First-principles data

## carbon dioxide (No. 60), at 4.5 GPa
r2SCAN+D3(BJ) results
volume per atom: 11.3 Å3/atom
experiment: CO2 (Pa-3) at ambient pressure: volume 14.82 Å³/atom (150 K, diffraction)

## NiAgCu6 (No. 10), at 5 GPa
r2SCAN+rVV10 results
volume per atom: 11.6 Å3/atom

## TaCu6Al5 (No. 65)
HSE06 results
volume per atom: 13.7 Å3/atom

## Cu2GaAlSe4 (No. 5)
r2SCAN results
volume per atom: 21.7 Å3/atom

## delafossite CuAlO2 (R-3m)
PBEsol results
volume per atom: 9.9 Å3/atom
experiment: volume 10.04 Å³/atom (diffraction)

## HfMo2Sn (No. 11)
PBEsol results
volume per atom: 18.2 Å3/atom

## 1T-palladium diselenide (No. 164)
HSE06 results
volume per atom: 20.3 Å3/atom
experiment: PdSe2 (Pbca): volume 21.20 Å³/atom (diffraction)

## LiSmPd2P2 (No. 164)
PBEsol results
volume per atom: 16.0 Å3/atom

## YMnFeGe2 (I-4m2), +1.5% biaxial strain in the (001) plane
LDA results
volume per atom: 15.6 Å3/atom

## FeRhO4 (No. 109)
PBEsol results
volume per atom: 9.4 Å3/atom

## CoPd (No. 51), -1.5% biaxial strain in the (001) plane
SevenNet-l3i5 (machine-learned potential) results
volume per atom: 13.3 Å3/atom

## Ta5Nb3 (P4/mmm), +0.75% biaxial strain in the (001) plane
PBEsol results
volume per atom: 17.7 Å3/atom

## HgSc2Zr (No. 123)
r2SCAN results
volume per atom: 22.7 Å3/atom

## TiSnPtSe6 (No. 149), at 8 GPa
r2SCAN+rVV10 results
volume per atom: 20.7 Å3/atom

## MgZn3Hf4N8 (No. 5)
r2SCAN results
volume per atom: 13.6 Å3/atom

## MnRuI6 (C2/m)
rev-vdW-DF2 results
remark: doubtful
volume per atom: 32.2 Å3/atom